Q: What does r2SCAN+U give for SrCrF4 (I4/mcm)?
A: The ρ_calc is 4.07 g cm⁻³ and the ΔE vs. competing phases is -6 meV per atom.
Measurements on SrCrF4 (I-4c2) find a density of 4.11 g/cm³ (direct density measurement).

Task: estimate the r2SCAN result for Ce4 Pd3 Sb8 (114) (No. 115).
Answer: surface energy 0.8 J/m^2

Q: What does a calculation of effective masses (r2SCAN on HSE06's structure, without spin-orbit coupling) give for Nd2 S5 Si1 (No. 14)?
A: The energy separation between the CBM and the opposite-spin conduction band edge is 0.00 eV, the vertical energy gap from the conduction band edge to the next band up is 0.06 eV, the minimum VB1–VB2 splitting over states near the VBM is 0.00 eV, the minimum eigenvalue of the hole effective-mass tensor is 1.00 m_e, the highest hole effective mass in any crystal direction is 4.72 m_e and the splitting between the spin-up and spin-down valence band maxima is 0.00 eV.

Task: estimate the r2SCAN result for Cu1 Rh2 Ti1 (100) (No. 123).
Answer: surface energy 2.3 J/m^2

Task: estimate the r2SCAN result for Ge2 O7 Sc2 (111) (No. 227) (remark: may be polar).
Answer: surface energy 1.9 J/m^2

Q: What does LDA give for C1 N3 Y8 (No. 166) (compare: mixture)?
A: The LDA equilibrium volume is 20.15 Å³ per atom, the E_f (LDA) is -1.091 eV per atom and the largest magnetic moment on any atom from DFT-LDA is 0.00 μ_B.

Task: estimate the a hybrid's calculation of manganese's light (HSE06 ΔSCF on r2SCAN+U's structure, scaled to measurement) result for Ca1 O1 S1 Zn1 (No. 186).
Answer: Mn²⁺ emission energy 1.962 eV

Q: What does HSE06 give for Ag2 Hg1 S1 Sn1 Te3 (No. 8)?
A: The computed min. direct gap is 0.57 eV and the computed E_gap with SO coupling is 0.41 eV.